First-principles data

Q: What does r²SCAN+D4 give for 1T-platinum(IV) selenide (space group P-3m1)?
A: The density ρ is 9.06 g/cm3 and the E_compound − E_competing phases is -108 meV atom⁻¹.
Measurements on PtSe2 (P-3m1) find a density of 9.53 g/cm³.

Q: What does DFT-r2SCAN give for Ti7Nb8FeC16 (space group P-1)?
A: The E_f is -0.71 eV per atom.

Q: What does a fit to the RPA's screening (on r²SCAN's bands) give for SiAs4Se8 (space group P-1)?
A: The range-separation parameter μ is 1.17 Å⁻¹.

Q: What does DFT-r2SCAN give for BaNi2Zn (space group Pmma)?
A: The compression modulus is 44 GPa.

Task: estimate the DFT-HSE06 result for ScNbN2 (space group P63/mmc).
Answer: calculated band gap 0.42 eV

Q: What does DD-RSH-CAM, as a correction to r²SCAN+rVV10 give for a (010)-oriented MgAl2SiN4 surface (space group Pmn21)?
A: The ionization energy (IE) calculated with the DD-RSH-CAM hybrid functional is 7.03 eV and the depth of the DD-RSH-CAM conduction band minimum below the vacuum level is 0.43 eV.

Task: estimate the DFT-PBEsol result for a (211)-oriented LuPt2Si surface (space group Pnma).
Answer: surface energy 1.70 J/m²

Task: estimate the RPBE result for the (010) surface of Hf3Zn11 (space group Cmmm) (remark: on (010), next to Hf and Zn).
Answer: DFT-RPBE N2 dissociation barrier starting from the gas-phase molecule 2.04 eV and final-state energy E_FS for N2 dissociation (adjacent fragments, RPBE) -0.68 eV

Task: estimate the DFT-HSE06 result for gadolinium orthoarsenate (GdAsO4) (space group I41/a).
Answer: calculated band gap 6.09 eV

Task: estimate the DFT-r2SCAN result for BaSi(PO4)2 (space group C2/m).
Answer: E_f -2.83 eV per atom

Q: What does DFT-r2SCAN give for BaCaSi (space group Pnma)?
A: The minimum swap energy ΔE_swap over pairs of unlike atoms is 0.58 eV.

Q: What does DFT-r2SCAN give for lanthanum oxyselenide (La2O2Se) (space group P-3m1)?
A: The net magnetization is 0.00 μB/atom.

Q: What does DFT-r2SCAN give for Cu32O (space group Pm-3m) (NM calculation)?
A: The density ρ is 9.02 g/cm3, the cohesive energy of the solid is 3.86 eV per atom and the Fermi-level density of states is 0.286 per eV per atom.

Task: estimate the DFT-r2SCAN result for Sm3Hg5In (space group P63/mcm).
Answer: cell volume per atom 25.1 Å³/atom

Task: estimate the r²SCAN+U result for a neutral O vacancy in Ba3Ru2O9 (space group R-3m).
Answer: change in net magnetic moment per vacancy 0.45 Bohr magnetons

Q: What does DFT-r2SCAN give for a (22-1)-oriented ZnBe2Te3 surface (space group Cc)?
A: The surface energy is 0.54 J/m².

Task: estimate the DFT-PBEsol result for the (331) surface of Heusler MgNi2In (space group Fm-3m) (no spin).
Answer: surface energy 1.46 J/m²

Task: estimate the RPBE result for a (001)-oriented Co3RuGa4 surface (space group Pmmm).
Answer: RPBE-calculated carbon adsorption energy ΔE_C* 2.183 eV, ΔE_CH3* (RPBE) 1.02 eV and RPBE ΔΔE_ads (C − CH3) 1.17 eV

Task: estimate the r²SCAN+U result for Co10Ge3O16 (space group R-3m).
Answer: cell volume per atom 10.2 Å³/atom
In the lab, it shows a volume of 10.18 Å³/atom (295 K, diffraction).

Task: estimate the r²SCAN+rVV10 result for LaIn4 (space group Cmmm).
Answer: cell volume per atom 26.4 Å³/atom

Q: What does r²SCAN+rVV10 give for Ag2CdSiTe2S2 (space group C2)?
A: The net magnetization is 0.00 μB/atom.

Q: What does DFT-r2SCAN give for rock-salt BaS (space group Fm-3m)?
A: The E_f is -2.43 eV per atom.
When BaS (Fm-3m) is measured, the formation enthalpy is -460 kJ/mol (298 K).

Task: estimate the DFT-r2SCAN result for scandium monotelluride (ScTe) (space group P63/mmc).
Answer: E_f -1.32 eV per atom

Q: What does DFT-r2SCAN give for HfZr15O32 (space group I-42m)?
A: The density ρ is 6.31 g/cm3, the E_compound − E_competing phases is 28 meV atom⁻¹ and the cohesive energy of the solid is 7.52 eV per atom.

Task: estimate the DFT-r2SCAN result for a (151)-oriented MAB phase manganese aluminium boride surface (space group Cmmm).
Answer: work function φ 4.54 eV

Q: What does DFT-r2SCAN give for BaSnTeO6 (space group P312)?
A: The calculated minimum vertical gap between the valence and conduction bands is 3.60 eV.

Task: estimate the DFT-r2SCAN result for an interstitial Si atom (Si_i) in Zr2Ta2C3 (space group C2/m).
Answer: binding energy E_b of one inserted Si atom -2.01 eV, relaxation volume of one Si interstitial 12.2 Å³ and total magnetic moment of the cell with one extra Si atom relative to the pristine cell 0.00 Bohr magnetons

Task: estimate the DFT-r2SCAN result for chalcopyrite copper aluminum sulfide (space group I-42d).
Answer: shear modulus 38 GPa and Young's modulus E 100 GPa

Q: What does r²SCAN+rVV10 give for a neutral Bi vacancy in Bi8Se3 (space group R-3m) (Bi-rich)?
A: The ΔE_f is 0.47 eV.

Q: What does r²SCAN+rVV10 give for 2H-LiNbS2 (space group P63/mmc)?
A: The E_f is -1.52 eV per atom.

Q: What does DFT-r2SCAN give for a neutral N vacancy (V_N) in InZr4N3 (space group P63/mmc)?
A: The change in net magnetic moment per vacancy is 0.00 Bohr magnetons.

Task: estimate the HSEsol result for In31SbTe32S16 (space group Cm).
Answer: calculated band gap 1.37 eV